Simulation summary

Task: estimate the GGA-PBEsol result for LiKSO4 [I-4] (remark: doubtful: two programs disagree under PBEsol).
Answer: lowest optical phonon frequency at Γ (imaginary shown as negative) 14.20 cm-1

Q: What does r2SCAN meta-GGA give for SrSbAsO6 [P312]?
A: The me* is 0.43 m0.

Q: What does revPBE0 give for BaZnO2 [R-3m] (1 GPa)?
A: The calculated Eg (direct) is 5.478 eV.

In experiments on unstrained InVO4 (Cmcm), the volume is 13.53 Å³/atom (diffraction).
Q: What does DFT-LDA give for InVO4 [Cmcm] (ε_biax = +1.5% in the (100) plane)?
A: The volume per atom is 13.5 Å^3/atom.

Q: What does HSE06+D3(BJ) give for Al4BiSb3 [I4mm]?
A: The calculated band-gap energy is 0.00 eV.

Task: estimate the BEEF-vdW result for Sc2P [P4/nmm].
Answer: electronic density of states near the Fermi level (within about 0.2 eV) 0.770 states/eV per atom

Task: estimate the HSE06+D3 result for HgPtCl6 [C2/m] (remark: without LO-TO splitting).
Answer: highest phonon wavenumber at q = 0 (without LO–TO splitting) 347 cm-1

Q: What does GGA-PBEsol give for Zr6Ti4CuAg [I4/mmm]?
A: The incompressibility is 109 GPa.

Q: What does PET-OMat-S (machine-learned potential) give for Cu2GeTe3 [P31m]?
A: The volume per atom is 27.7 Å^3/atom.

Q: What does mTASK give for Na2MgZrSe4 [P2/m]?
A: The calculated band-gap energy is 1.71 eV.

Q: What does r2SCAN meta-GGA give for MgP2O6 [P-31m] (on the lattice of MgAs2O6)?
A: The lowest optical phonon frequency at Γ (imaginary shown as negative) is 192.5 cm-1.

Q: What does MGGAC give for K3NbS4 [I-43m]?
A: The directional harmonic mean hole mass ⟨1/mh*⟩⁻¹ is 1.404 m0.

Task: estimate the PET-OMat-S (machine-learned potential) result for Sr2CaSSe2 [C2/c].
Answer: ΔEf -2.07 eV per atom

Q: What does GGA-PBEsol give for HfMnPdRh [F-43m]?
A: The ΔEf is -0.47 eV per atom.

Task: estimate the r2SCAN meta-GGA result for Al6P3AsSb2 [P3m1].
Answer: lowest optical phonon frequency at Γ (imaginary shown as negative) 40.81 cm-1, mean κ_lat (T = 300 K) 26.06 W/mK, phonon thermal conductivity perpendicular to the c-axis at 300 K 33.53 W/mK and orientation-averaged phonon thermal conductivity at 300 K for isotopically pure material 26.27 W/mK

Q: What does r2SCAN meta-GGA give for Na2MnSnSe4 [I-4]?
A: The me* is 0.44 m0.